Simulation summary

r2SCAN run on niobium disulfide, isolated sheet, two monolayers stacked with a 180° twist, sulfur over hollow sites finished: work function Φ = 6.24 eV
r2SCAN run on Zn3Mg3SSe5 (Cm), m/n superlattice, m = 2, n = 2 finished: volumetric mass density = 4.037 g/cm3, mean nearest-neighbor separation = 2.458 Å, a = 21.11 Å, b = 4.067 Å, lattice parameter c = 13.34 Å, β angle of the conventional unit cell = 90.02 °
PW91 run on PtPdGeSi (Pm), m/n superlattice, m = 1, n = 1 finished: computed bandgap = 0.00 eV
PBEsol run on NaAuO (Cmme) finished: Voigt–Reuss–Hill shear modulus = 6.45 GPa, VRH Young's modulus = 18.50 GPa, highest phonon frequency at q = 0 for the cell used in the calculation = 637.4 cm-1, Poisson's ratio (Hill) = 0.435, polycrystalline longitudinal sound velocity = 2.818 km s⁻¹, S-wave velocity of the polycrystalline material = 0.955 km s⁻¹
r2SCAN run on InGaSbBi (R3m), m/n superlattice, m = 1, n = 1 finished: average DOS within approximately ±0.4 eV of the Fermi level = 0.092 states/eV per atom
PBE+D3(BJ) run on B3 aluminum antimonide finished: formation energy from the elements = -0.09 eV atom⁻¹; vs observed: formation enthalpy -50.2 kJ/mol
PBE run on Co4Mn2TiSb (P4/mmm), 1 + 1 superlattice finished: formation energy from the elements = -0.20 eV atom⁻¹
vdW-DF2 run on titanium disulfide, isolated sheet, parallel bilayer, S-on-Ti stacking finished: electron affinity (EA) = 5.92 eV
LDA run on CuTaO3 (R-3c) finished: volumetric mass density = 9.068 g/cm3, mean nearest-neighbor separation = 1.951 Å, a = 5.124 Å, lattice parameter c = 14.13 Å, average distance d_avg from Ta to the 6 nearest atoms = 1.990 Å
PBE+D3(BJ) run on indium monoselenide, isolated sheet finished: electron affinity (EA) = 4.37 eV
LDA run on InNaSe2 (I-42d) finished: m_e* = 0.19 m₀
AM05 run on GaInNAs (Pm), m/n superlattice, m = 1, n = 1 finished: average DOS within approximately ±0.4 eV of the Fermi level = 0.179 states/eV per atom
PBE run on stishovite (silica) (P42/mnm) finished: computed bandgap = 5.07 eV; vs observed: optical gap 8.75 eV (single crystal, 290 K, optical absorption threshold)
PBEsol run on VTaO4 (I-4m2) finished: formation energy from the elements = -2.64 eV atom⁻¹
PBEsol run on Th2N2BrCl (P21/m), 2 + 2 superlattice finished: total (electronic + ionic) dielectric constant = 22.2
PBE run on PtVNi (P4/nmm), m/n superlattice, m = 1, n = 1 finished: net spin moment = 0.26 μB per atom
PBE run on Mg2Co2N (P4/mmm) (remark: not the ground state) finished: net spin moment = 0.32 μB per atom
HSE03 run on Sc2SeTe2, isolated sheet, bilayer, 180° twist, Te on top of Se finished: computed bandgap = 0.95 eV
PBEsol run on MnCoPt3Ni3 (Pmm2), 1 + 1 superlattice finished: volumetric mass density = 14.47 g/cm3, mean nearest-neighbor separation = 2.554 Å, a = 3.632 Å, b = 3.714 Å, lattice parameter c = 7.446 Å, average distance d_avg from Mn to the 12 nearest atoms = 2.625 Å
PBEsol run on anatase titanium dioxide finished: V/N = 11.3 Å^3/atom; vs observed: volume 11.36 Å³/atom (diffraction)
PBE run on Cd4TeSSe2 (Cm), m/n superlattice, m = 1, n = 1 finished: volumetric mass density = 6.543 g/cm3, mean nearest-neighbor separation = 2.755 Å, a = 13.58 Å, b = 4.035 Å, lattice parameter c = 7.210 Å, β angle of the conventional unit cell = 99.73 °
PBE run on TaNbSi2C4 (P3m1), 1 + 1 superlattice finished: average DOS within approximately ±0.4 eV of the Fermi level = 0.369 states/eV per atom
LDA run on Zn2HgCdTe4 (P3m1), m/n superlattice, m = 1, n = 1 finished: m_e* = 0.04 m₀
PBEsol run on Zn2SeTe (P-4m2) finished: volumetric mass density = 5.598 g/cm3, mean nearest-neighbor separation = 2.504 Å, a = 4.144 Å, lattice parameter c = 5.826 Å, average distance d_avg from Zn to the 4 nearest atoms = 2.534 Å